Calculated properties

Compound  Space group  System  Functional  Remark  Result  experiment
(0001) Mo5W2 surface  R-3m, #166  12.7 Å thick layer  PBEsol  -  surface energy per unit area 3.45 J/m^2  -
(100) Ga3NSb2 surface  I-4m2, #119  5.8 Å thick layer  PBEsol  -  N(E) within ~0.2 eV of E_F 0.231 states/eV per atom  -
SnZrHfGeO8  Pm, #6  -  PBEsol  -  avg. distance from Sn to its 6 NNs 2.066 angstrom; avg. distance from Zr to its 6 NNs 2.086 angstrom  -
ZnHg2Te3  C2, #5  In replacing Hg (In_Hg), 1 in every 8 substituted  r2SCAN  -  cell parameter a 7.397 angstrom; unit-cell edge length b 4.787 angstrom; unit-cell edge length c 10.44 angstrom; average bond length at the dopant site (2 nearest neighbors) 2.892 angstrom; atomic volume change ΔΩ/Ω_0 -0.509 %  -
IrRu  -  (110) thin film, thickness ≈ 8 Å, indexed as {100} in the underlying cubic cell, Ag substituted for the outermost Ir  PBEsol  -  mean nearest-neighbour distance 2.615 angstrom; out-of-plane distance between the outermost atoms 6.077 angstrom; distance from a substituted site to the nearest host atom in the film 2.704 angstrom  -
Sn2CuAg5  Pm, #6  -  revTPSS  -  N(E) within ~0.4 eV of E_F 0.266 states/eV per atom  -
Ge3Si3N8  P-6, #174  -  MACE-MPA-0 (machine-learned potential)  -  formation energy per atom -0.64 eV atom⁻¹  -
AlNiCo2  I4/mmm, #139  Pd replacing Ni (Pd_Ni), 1 in every 8 substituted  PBEsol  -  cell parameter a 3.536 angstrom; unit-cell edge length c 7.094 angstrom; average bond length at the dopant site (12 nearest neighbors) 2.551 angstrom; atomic volume change ΔΩ/Ω_0 1.478 %  -
Ga3YN4  P-43m  Zn substituting for Y, 1 in 4  rVV10  doubtful: it includes the strain energy of another functional's geometry  energy of substitution 3.41 eV  -
(010) CuNa2O2 surface  Immm, #71  6.8 Å thick layer  RPBE  doubtful  WF 2.49 eV  -
(10-10) SnRb2F6 surface  P-3m1, #164  21.4 Å thick layer  HSE06@PBE  -  theoretical E_gap 7.54 eV  -
(110) CuPtO2 surface  Pmna, #53  4.9 Å thick layer  r2SCAN  -  WF 5.11 eV  -
MoHf3N2  C2, #5  -  PBEsol  -  N(E) within ~0.4 eV of E_F 0.527 states/eV per atom  -
NiPdGe2  Pmn2_1, #31  -  PBE  -  N(E) within ~0.2 eV of E_F 0.292 states/eV per atom  -
InTaO4  Cmcm  -  revPBE  -  average volume per atom 15.7 Å3/atom  InTaO4 (P2/c): volume = 11.98 Å³/atom (diffraction)
ferroelectric LiNbO3  R3c  (11-20) surface, 7.7 Å film  PBEsol  -  theoretical minimum direct band gap 2.910 eV  bulk LiNbO3 (R3c): smallest direct gap = 4.3 eV (single crystal, 298 K, direct transition)
zinc blende BeSe  F-43m, #216  -  PBE  -  average volume per atom 17.4 Å3/atom  -
Lu2ScTaO7  Ama2  -  PBEsol  -  calculated density 8.527 g/cc; mean nearest-neighbour distance 2.039 angstrom; cell parameter a 7.275 angstrom; unit-cell edge length b 10.16 angstrom; unit-cell edge length c 7.251 angstrom; avg. distance from Lu to its 6 NNs 2.279 angstrom  -
BiAuTe4  P2/m, #10  -  PBEsol  -  cell parameter a 5.837 angstrom; unit-cell edge length b 4.188 angstrom; unit-cell edge length c 7.352 angstrom; calculated density 8.469 g/cc; mean nearest-neighbour distance 2.829 angstrom; β angle of the conventional unit cell 91.58 °  -
TaWMo3P5  P3m1  neutral Mo-on-P antisite (site 4 of 5), 30-atom cell  LDA  -  average outward breathing displacement of the defect's nearest neighbours 0.134 angstrom; max. displacement of host atoms 0.353 angstrom  -
orthorhombic RuZrP  -  -  r2SCAN  -  cell parameter a 6.450 angstrom; unit-cell edge length b 3.880 angstrom; unit-cell edge length c 7.316 angstrom  a = 6.417, b = 3.862, c = 7.322 Å (on the paper's own axes)
InNi4Sb  P-6m2, #187  -  PET-OMat-S (machine-learned potential)  -  lowest zone-center optical phonon frequency (negative if imaginary) 43.53 cm^-1  -
HfZrO4  P-4m2  neutral Zr interstitial, under -1% of biaxial strain in the (001) plane, 24-atom cell, from the pure elements  PBEsol  doubtful  formation energy 3.53 eV  -
(100) PdCoFe surface  I4mm, #107  4.3 Å thick layer  PBEsol  doubtful: it includes the strain energy of another functional's geometry  surface energy per unit area 2.18 J/m^2  -
In2CTe  R3m, #160  Zn replacing In (Zn_In) (3-fold site), x_Zn = 25%  PBE  -  N(E) within ~0.4 eV of E_F 0.260 states/eV per atom  -
MnAu2  I4/mmm  (001) surface, 17.4 Å film  LDA  -  N(E) within ~0.2 eV of E_F 0.432 states/eV per atom; near-E_F spin polarization -36.32 %; maximum local spin moment 3.779 μB  -
(11-20) Al2PSb surface  P3m1, #156  6.1 Å thick layer  HSEsol  -  VBM depth below vacuum 5.55 eV  -
chalcopyrite AgInS2  I-42d  -  PBEsol  -  cell parameter a 5.801 angstrom; unit-cell edge length c 11.34 angstrom  a = 5.828, c = 11.19 Å (chalcopyrite, 298 K, low-temperature form)
Nb2TaK3O9  Cm, #8  N replacing O (N_O) (site 6 of 6), x_N = 11.1%  r2SCAN  doubtful  maximum local spin moment 0.593 μB  -
GeSi3O8  C2/m  N substituting for O (site 2 of 3), 12.5% N  HSE06@PBE  -  theoretical electronic gap between occupied and empty levels 2.626 eV; total magnetization of the cell 1 μB; maximum local spin moment 0.299 μB  -
SiC  Imm2, #44  neutral native C interstitial (C_i), -3% biaxial strain in the (110) plane, 32-atom supercell  PBEsol  doubtful: the moment doesn't fit the electron count, so bands are partly filled on this k-mesh  total magnetization of the cell 1.468 μB; maximum local spin moment 0.238 μB  -
W3S4Se2  -  Sb replacing Se (Sb_Se) in a sheet, x_Sb = 12.5%  r2SCAN  doubtful  WF 5.82 eV  -